B20 MnSi (P2₁3), (001) slab, 9.0 Å film; DFT-LDA; electron work function: 4.37 eV
cubic YSn₃, (111) slab, 13.4 Å film; PW91 (remark: doubtful); density of states N(E) averaged over approximately E_F ± 0.2 eV: 0.548 states/eV per atom
bct Sn (I4/mmm); r2SCAN meta-GGA; mean atomic volume: 27.1 Å3/atom; vs expt.: volume = 29.51 Å³/atom (diffraction)
cubic GeSb (Fm3̄m), (001) slab, 8.6 Å film; DFT-LDA; electron work function: 4.61 eV
orthorhombic intermetallic LaTh₃Zn₂ (Fmm2), (110) slab, 7.3 Å film; r2SCAN meta-GGA; mean nearest-neighbor separation: 2.990 Å; z_max − z_min of the slab's atomic positions: 5.946 Å; shortest nearest-neighbor distance: 2.752 Å
tetragonal intermetallic TaGa₂Al (I4̄m2), (100) slab, 7.6 Å film; GGA-PBEsol; calculated energy gap: 0.00 eV
galena (PbS) (Fm3̄m), (001) slab, 14.8 Å film; DFT-LDA; EA: 3.89 eV; vs expt.: PbS (Fm-3m): electron affinity = 4.6 eV (300 K)
CdO, (110) film, about 14 Å thick; GGA-PBE; EA: 5.34 eV